Simulation summary

CaGe2O5 in P-1, N on O's site, site 2i at 0.38 0.23 0.07 / r2SCAN with HSE06 band edges / zero phonon line (electron capture at charge 0) 2.61 eV / relaxation energy (electron capture at charge 0) 1.23 eV / mean phonon energy (electron capture at charge 0) 60 meV / lower bound on the Huang Rhys factor (electron capture at charge 0) 20.3 / classical barrier to nonradiative capture (electron capture at charge 0) 0.39 eV / emission peak if radiative (electron capture at charge 0) 1.38 eV
Pd7Se2 in P21/c, isolated Hf solute atom / r²SCAN (remark: it replaces Se; with a chemical potential of -0.8 eV for the replaced atom) / heat of solution from its element -2.55 eV
PbFCl-type praseodymium oxychloride / r²SCAN / energy of formation -3.4 eV/atom; vs observed: formation enthalpy -1014 kJ/mol (powder, average of published experimental values)
C8H6Cl2O4 in Pnma, N on the O site, Wyckoff position 8d at (0.1, 0.1, 0.12) / r2SCAN+rVV10 with HSE06 band edges / transition level above valence band (0/-1) 1.83 eV / transition level below conduction band (0/-1) 0.08 eV
ordered CaMgGe0.5Si0.5 in P4mm, Li on the Mg site / DD-RSH-CAM / transition level above valence band (0/-1) 0.01 eV / transition level below conduction band (0/-1) 0.38 eV
stillwellite-type barium borophosphate, neutral vacant O site, O-rich chemical potential, lattice site 6c, frac. coords. [0.14, 0.57, 0.3] / r²SCAN / unrelaxed formation energy 5.00 eV / change of net moment 0.0 μB
alpha-P3N5 in C2/c, (110) surface, ending in half a plane of P2N4 over P / r²SCAN / surface energy 1.4 J/m2
beta-iron tetraphosphide, (010)-oriented surface, outermost layer FeP2, subsurface 2 P, from the bulk band edges / HSE06 / ionization energy 5.7 eV
ordered Sc0.125Al0.875N in Cm, N-on-Al antisite, 2a site at (0.51, 0, 0.01) / HSE06 / transition level above valence band (-3/-4) 4.98 eV / transition level below conduction band (-3/-4) 0.40 eV
Ba3MgSb2O9 in P63/mmc, Si on Sb's site / r2SCAN with HSE06 band edges (remark: further charges may be stable) / transition level above valence band (0/-1) 1.88 eV / transition level below conduction band (0/-1) 2.94 eV
monoclinic hafnium dioxide in P21/c, In–Si complex (In_Hf–Si_Hf) / r²SCAN (remark: some electrons of In_Hf–Si_Hf(-2) may be the host's own; some electrons of In_Hf–Si_Hf(-3) may be the host's own) / transition level above valence band (-2/-3) 4.59 eV
Ca2HfSnN4 in P2/m, (111)-oriented surface, outermost layer 2 N, subsurface Ca2HfSn, from the bulk band edges / HSE06 / ionization energy 4.2 eV
La3GaO6 in Cmc21, vacant O site, 8b position, fractional coordinates 0.16, 0.01, 0.27 / r2SCAN with HSE06 band edges (remark: further charges may be stable) / transition level above valence band (+2/+1) 3.52 eV / transition level below conduction band (+2/+1) 1.97 eV / transition level above valence band (+1/0) 4.64 eV / transition level below conduction band (+1/0) 0.84 eV
SrBi2O6 in P-31m, (10-10)-oriented surface, outermost layer a half-occupied layer of SrO2, subsurface Bi, from the bulk band edges / HSE06 / electron affinity 4.9 eV
Sr3B2S6 in C2/c, Be on the B site / r2SCAN with HSE06 band edges / unpaired electrons (charge +1) 0.00 / unpaired electrons (charge 0) 1 / unpaired electrons (charge -1) 0.00
La2MgO4 in I4/mmm, (101)-oriented surface, outermost layer O, subsurface La, from the bulk band edges / HSE06 / ionization energy 5.3 eV
wurtzite zinc(II) oxide, H diffusing interstitially, charge state +1 / RPA+ on HSE06's orbitals (remark: this method missed its lab check) / migration barrier (in all three dimensions) 0.75 eV
perovskite YGaO3, vacant O site, Wyckoff position 8d at (0.2, 0.55, 0.7) / HSE06 / transition level above valence band (+2/+1) 3.50 eV / transition level below conduction band (+2/+1) 2.32 eV / transition level above valence band (+1/0) 3.64 eV / transition level below conduction band (+1/0) 2.17 eV / transition level above valence band (0/-2) 5.35 eV / transition level below conduction band (0/-2) 0.47 eV
Ca3Al2N4 in P21/c, (001) surface, ending in N over Ca / r²SCAN / outer atoms move out from slab middle (N) -0.05 Å
bismuth titanate (Bi4Ti3O12) in Pc, vacant O site, 2a site at (0.57, 0.46, 0.67) / HSE06 (remark: further charges may be stable) / transition level above valence band (+2/0) 3.00 eV / transition level below conduction band (+2/0) 0.83 eV
ferroelectric lithium tantalate in R3c, (10-10)-oriented surface, outermost layer O, subsurface LiTaO, from the bulk band edges / HSE06 / electron affinity 3.4 eV
wurtzite CuI in P63mc, (10-10) surface, ending in CuI over CuI / r2SCAN+rVV10 / tensile surface stress averaged over directions 0.0 N/m
NiSb2O4 in P42/mbc, (210) surface, ending in 2 O (out of Ni2Sb2O4) over Sb (out of SbO2), Sb (out of SbO2), O, O (out of SbO2), Ni2SbO2 (out of Ni2Sb2O4) and SbO2, from the bulk band edges / r2SCAN+U / electron affinity 4.2 eV
tungsten(VI) oxytetrabromide (WOBr4) in I4, self-trapped hole polaron / r2SCAN+rVV10 / trapping energy 0.31 eV / level above valence band 1.00 eV / distortion energy 0.69 eV